PBEsol predicts that tetragonal Zn2PdMo [No. 123] has a density of states within about 0.2 eV of the Fermi level of 0.494 states/eV per atom, a mean Fermi velocity of 5.597 10⁵ m/s, a shear modulus (Hill average) of 61.22 GPa, a Young's modulus (Hill average) of 165.1 GPa, an elastic constant C11 of 298.0 GPa and an elastic constant C12 of 106.6 GPa.
LDA predicts that Ca2Ga3Si [Cm] has a volume of 19.5 Å³/atom.
HSE06 gives orthorhombic CdAg2SiS4 [No. 31] (under biaxial strain of +1.6% in the (010) plane, other dimensions fixed) a theoretical band gap of 2.13 eV. When unstrained CdAg2SiS4 (Pmn21) is measured, the band gap is 2.56 eV (powder, diffuse reflectance).
r2SCAN gives RhSn2 [I4/mcm] (+3% biaxial strain in the (110) plane, other dimensions held) a theoretical band gap of 0.00 eV. In experiments on unstrained RhSn2 (C16, I4/mcm), the band gap is 0 eV (a metal, no gap).
GFN1-xTB (tight binding) gives tetragonal GaAg8 [No. 139] a bulk modulus of 98 GPa.
r2SCAN gives orthorhombic MoW2TiSi8 [No. 47] a density of 7.536 g/cm³, a mean distance to the nearest neighbour of 2.614 Å, a lattice constant a of 3.199 Å, a lattice constant b of 6.425 Å, a lattice constant c of 7.894 Å and a mean distance from the Ti site to its 10 nearest neighbours of 2.627 Å.
mBJ gives cubic Ga2PdF6 [No. 225] a theoretical band gap of 1.64 eV.
SevenNet-0+D3(BJ) (machine-learned potential) predicts that triclinic CaBa2B2Se4O2 [No. 2] has a shear modulus (Hill average) of 16.09 GPa, a Young's modulus (Hill average) of 41.51 GPa, a Poisson's ratio (Hill average) of 0.289, a longitudinal speed of sound in a polycrystal of 3.453 km/s, a transverse speed of sound in a polycrystal of 1.879 km/s and an elastic Debye temperature of 220.5 K.